Computed values

When RbZrF5 [P-1, No. 2] is calculated with PBE0, the volume is 14.8 Å^3/atom.
When delafossite CuFeO2 [R-3m] (temperature: 300) is calculated with HSE06 (remark: without scattering by spins), the phonon thermal conductivity in the direction of highest conductivity at 300 K from HSE06 Boltzmann transport calculations is 36.00 W/mK, the average isotopically pure lattice thermal conductivity at 300 K (BTE, HSE06) is 24.26 W/mK, the lattice thermal conductivity along the a axis at 300 K from the Boltzmann transport equation with HSE06 is 17.89 W/mK, the κL along b at 300 K (BTE, HSE06) is 17.89 W/mK and the phonon thermal conductivity along c at 300 K from Boltzmann transport calculations with the HSE06 hybrid functional is 36.00 W/mK. Measurements on it find a thermal conductivity of 8.6 W/(m K) (301 K) and a thermal conductivity of 6 W/(m K) (304 K).
We ran Eliashberg theory (on r2SCAN's linear response, with PBEsol's spin-orbit correction) on BiZr2O2 [I4/mmm, No. 139] and found that its electron–phonon coupling constant times mean square phonon energy (r2SCAN, including any spin–orbit correction) is 366 meV² and its logarithmic average phonon frequency ω_log in r2SCAN, including any spin-orbit correction is 20.7 meV.
We ran HSE06+D3 on zinc-blende indium phosphide [F-43m, No. 216] and found that its high-frequency relative permittivity is 8.87, its lowest zone-center optical phonon frequency is 315 cm-1 and its top of the phonon spectrum at Γ with the LO–TO correction applied is 358 cm-1. In experiments on it, the electronic permittivity is 9.55 (zincblende).